Calculated properties

compound & space group & system & functional & remark & result & expt. \\
\hline
ordered Cd₀.₅Zn₀.₅Al₂O₄ & F4̄3m & neutral missing O atom (V_{O}) (next to 3 Al and 1 Zn), 28 atoms per supercell & revTPSS & - & theoretical largest energy gap near the Fermi level 2.040 eV; theoretical energy gap between occupied and unoccupied states 2.040 eV & - \\
Cd₆Se₅Te & P3m1 & - & DFT-HSE06 & - & theoretical largest energy gap near the Fermi level 0.921 eV; theoretical energy gap between occupied and unoccupied states 0.921 eV & - \\
Cs₂CoNiCl₆ & P3̄m1 & neutral Cs self-interstitial (Csᵢ), 30 atoms per supercell & DFT-PBE & - & theoretical largest energy gap near the Fermi level 0.292 eV; theoretical energy gap between occupied and unoccupied states 0.000 eV & - \\
ordered PbS₀.₅Se₀.₅ & R3̄m & neutral Se antisite on the S site (Se_{S}), 28 atoms per supercell & AM05 & - & theoretical largest energy gap near the Fermi level 0.241 eV; theoretical energy gap between occupied and unoccupied states 0.241 eV & undoped PbS0.5Se0.5 (alloy, Fm-3m): band gap 0.33 eV (300 K) \\
alpha-lithium aluminum oxide & - & neutral missing O atom (V_{O}), 28 atoms per supercell & DFT (LDA) & - & theoretical largest energy gap near the Fermi level 4.256 eV; theoretical energy gap between occupied and unoccupied states 4.256 eV & - \\
ordered Ga₁.₅Al₀.₅O₃ & Cm & neutral Ga antisite on the Al site (Ga_{Al}), 40 atoms per supercell & DFT-PBEsol & - & theoretical largest energy gap near the Fermi level 2.590 eV; theoretical energy gap between occupied and unoccupied states 2.590 eV & Ga1.5Al0.5O3 (alloy, monoclinic beta, C2/m): band gap 5.15 eV (film, XPS energy loss onset) \\
ordered In₀.₇₅Ga₀.₂₅N & P4̄2m & substitutional Pb on the In site (Pb_{In}) (site 2 of 2), 8.33% Pb doping, +0.75% biaxial strain in the (001) plane & DFT-PBE & - & theoretical largest energy gap near the Fermi level 0.387 eV; theoretical energy gap between occupied and unoccupied states 0.000 eV & - \\
2H-SnS2 & P-3m1 & under +1.6% of biaxial strain in the (0001) plane & DFT-PBEsol & - & theoretical largest energy gap near the Fermi level 0.949 eV; theoretical energy gap between occupied and unoccupied states 0.949 eV & SnS2 (P-3m1): band gap 2.2 eV (n-type) \\
ordered Mg₀.₅Zn₀.₅O & P3m1 & substitutional N on the O site (N_{O}) (next to 3 Mg and 1 Zn), 16.7% N doping, +0.8% biaxial strain in the (0001) plane & HSEsol & doubtful & theoretical largest energy gap near the Fermi level 1.031 eV & Mg0.5Zn0.5O (alloy, P63mc): band gap 4.5 eV (film) \\
ordered W₀.₂₅Mo₀.₇₅Se₀.₅Te₁.₅ & Pm & neutral Se antisite on the Te site (Se_{Te}) (site 1 of 6), 24 atoms per supercell & rev-vdW-DF2 & - & theoretical largest energy gap near the Fermi level 0.722 eV; theoretical energy gap between occupied and unoccupied states 0.722 eV & - \\
WMoS2Se2 & P-6m2 & - & DFT-HSE06 & - & theoretical largest energy gap near the Fermi level 1.387 eV; theoretical energy gap between occupied and unoccupied states 1.387 eV & WMoS2Se2 (alloy, P63/mmc): optical gap 1.74 eV (nanostructure, UV-Vis absorbance) \\
WMoSSe3 & P3m1 & - & HSE03 & - & theoretical largest energy gap near the Fermi level 1.106 eV; theoretical energy gap between occupied and unoccupied states 1.106 eV & - \\